First-principles data

At the MACE-MPA-0 (machine-learned potential) level, trigonal Cd$_{2}$Hg$_{2}$S$_{3}$Se in P3m1, no. 156 (remark: without LO-TO splitting) shows a highest phonon wavenumber at q = 0 (without LO–TO splitting) of 264 1/cm.
According to PET-OMat-S (machine-learned potential), rhombohedral GaB$_{3}$N$_{2}$As$_{2}$ in R3m, no. 160 (remark: without LO-TO splitting) has a highest phonon wavenumber at q = 0 (without LO–TO splitting) of 926 1/cm.
At the DFT-r2SCAN level, tetragonal HgIn$_{2}$Se$_{4}$ in I$\bar{4}$, no. 82 (+1.5% biaxial strain parallel to (001)) (remark: without LO-TO splitting) shows a highest phonon wavenumber at q = 0 (without LO–TO splitting) of 210 1/cm.
At the DFT-r2SCAN level, monoclinic CdZn$_{2}$OTe$_{2}$ in Cm, no. 8 (remark: without LO-TO splitting) shows a highest phonon wavenumber at q = 0 (without LO–TO splitting) of 475 1/cm.
According to SevenNet-l3i5 (machine-learned potential), NiCuAl4 in P4/mmm (remark: without LO-TO splitting) has a highest phonon wavenumber at q = 0 (without LO–TO splitting) of 389 1/cm.
According to PET-OMat-S (machine-learned potential), cubic Fe$_{3}$HgC in Pm$\bar{3}$m, no. 221 (remark: without LO-TO splitting) has a highest phonon wavenumber at q = 0 (without LO–TO splitting) of 551 1/cm.
According to DFT-r2SCAN, tetragonal Y$_{3}$InN$_{4}$ in I4/mmm, no. 139 (remark: without LO-TO splitting) has a highest phonon wavenumber at q = 0 (without LO–TO splitting) of 476 1/cm.
According to PET-OMat-S (machine-learned potential), NiCu2AuSn2 in I4mm (remark: without LO-TO splitting) has a highest phonon wavenumber at q = 0 (without LO–TO splitting) of 217 1/cm.
At the DFT-PBE level, GaSbO4 in P3121 (remark: without LO-TO splitting) shows a highest phonon wavenumber at q = 0 (without LO–TO splitting) of 824 1/cm.
At the PET-OMat-S (machine-learned potential) level, hexagonal TiNbC$_{2}$ in P$\bar{6}$m2, no. 187 (remark: without LO-TO splitting) shows a highest phonon wavenumber at q = 0 (without LO–TO splitting) of 654 1/cm.
According to MACE-MPA-0 (machine-learned potential), hexagonal ordered NiAs$_{0.5}$Sb$_{0.5}$ in P$\bar{6}$m2, no. 187 (at 2 gigapascals) (remark: without LO-TO splitting) has a highest phonon wavenumber at q = 0 (without LO–TO splitting) of 272 1/cm.
At the DFT-PBE level, Mg4ZnO5 in C2/m (remark: without LO-TO splitting) shows a highest phonon wavenumber at q = 0 (without LO–TO splitting) of 567 1/cm.
According to PET-OMAD-S (machine-learned potential), B4 MgSe (remark: without LO-TO splitting) has a highest phonon wavenumber at q = 0 (without LO–TO splitting) of 285 1/cm.
According to MACE-MPA-0 (machine-learned potential), orthorhombic AuCuZn$_{2}$Si$_{2}$ in F222, no. 22 (remark: without LO-TO splitting) has a highest phonon wavenumber at q = 0 (without LO–TO splitting) of 340 1/cm.
At the PET-OMat-S (machine-learned potential) level, trigonal ordered MnSe$_{0.5}$Te$_{0.5}$ in P3m1, no. 156 (remark: not the ground state; without LO-TO splitting) shows a highest phonon wavenumber at q = 0 (without LO–TO splitting) of 204 1/cm.
At the DFT-r2SCAN level, hexagonal perovskite RbNiCl$_{3}$ (-0.75% biaxial strain parallel to (0001)) (remark: without LO-TO splitting) shows a highest phonon wavenumber at q = 0 (without LO–TO splitting) of 291 1/cm.
According to MACE-MPA-0 (machine-learned potential), rhombohedral MgCu$_{4}$O$_{5}$ in R$\bar{3}$m, no. 166 (remark: without LO-TO splitting) has a highest phonon wavenumber at q = 0 (without LO–TO splitting) of 464 1/cm.
According to PET-OMat-S (machine-learned potential), trigonal IrTe$_{2}$ in P$\bar{3}$m1, no. 164 (remark: without LO-TO splitting) has a highest phonon wavenumber at q = 0 (without LO–TO splitting) of 167 1/cm.
At the DFT-r2SCAN level, hexagonal Y$_{2}$ScAlO$_{6}$ in P$\bar{6}$m2, no. 187 (+1% biaxial strain parallel to (0001), zero out-of-plane strain) (remark: without LO-TO splitting) shows a highest phonon wavenumber at q = 0 (without LO–TO splitting) of 841 1/cm.
According to PET-OMat-S (machine-learned potential), ZnAl2Se4 in I-4 (-3% uniaxial strain along [001]) (remark: without LO-TO splitting) has a highest phonon wavenumber at q = 0 (without LO–TO splitting) of 361 1/cm.
At the SevenNet-l3i5 (machine-learned potential) level, rhombohedral InAlMgO$_{4}$ in R3m, no. 160 (remark: without LO-TO splitting) shows a highest phonon wavenumber at q = 0 (without LO–TO splitting) of 671 1/cm.
According to DFT-PBEsol, a freestanding sheet of GeBiScTe$_{4}$ (remark: without LO-TO splitting) has a highest phonon wavenumber at q = 0 (without LO–TO splitting) of 232 1/cm.
At the DFT-PBE level, rhombohedral GeO$_{2}$ in R32, no. 155 (remark: without LO-TO splitting) shows a highest phonon wavenumber at q = 0 (without LO–TO splitting) of 926 1/cm. Experiment gives GeO2 (rutile-type, P42/mnm) a highest zone-centre phonon of 873 cm⁻¹ (300 K, micro-Raman spectroscopy).
At the DFT-PBE level, orthorhombic BAl$_{3}$N$_{4}$ in Pmm2, no. 25 (remark: without LO-TO splitting) shows a highest phonon wavenumber at q = 0 (without LO–TO splitting) of 881 1/cm.